| compound | space group | system | method | result |
|---|---|---|---|---|
| (10-10)-oriented CaCu5-type ThFe5 surface | - | - | r2SCAN | surface energy 1.89 J/m² |
| MoRu7 | P-6m2 | - | r2SCAN | volume 13.7 Å³ per atom |
| LaPd3O4 | Pm-3n | - | r2SCAN | energy of formation -1.54 eV per atom |
| LuReC2 | P6_3/mmc, hexagonal | - | r2SCAN | density 13.93 g/cm³; energy above competing phases 96 meV/atom; cohesive energy 7.09 eV/atom; states at Fermi level 0.07 per eV per atom |
| SrAu2O4 | I4_1/a, tetragonal | - | HSE06 | calculated band gap 3.25 eV |
| TiTa2C3 | P-3m1 | (01-12) surface, slab: large | BEEF-vdW, on RPBE's structures | adsorption energy of H by BEEF-vdW 0.19 eV; adsorption energy of N by BEEF-vdW 0.21 eV; adsorption energy of H less that of N by BEEF-vdW -0.02 eV |
| BaMg2CdGa2Ge2O10F2 | C2 | - | HSE06 | energy of formation -2.35 eV per atom |
| Na2Li2Sr2CaSi2N6 | Cm, monoclinic | - | an estimate of Ce³⁺'s light (PBEsol ΔSCF and a learned potential's force constants) | estimated Stokes shift of Ce³⁺ 0.50 eV; estimated width of each of Ce³⁺'s two emission bands at 300 K 293 meV |
| Ge2MoN4 | P6_3/mmc, hexagonal | - | r2SCAN | shear modulus 72 GPa; Young's modulus 175 GPa |
| (11-20)-oriented Mo3N4 surface | P6_3/m, hexagonal | - | r2SCAN | surface energy 1.29 J/m² |
| Cs18Ti4O17 | P-1 | - | r2SCAN | shear modulus 9 GPa; Young's modulus 23 GPa |
| PtGaGeSe6 | Cm, monoclinic | - | r2SCAN+D4 | volume 21.3 Å³ per atom |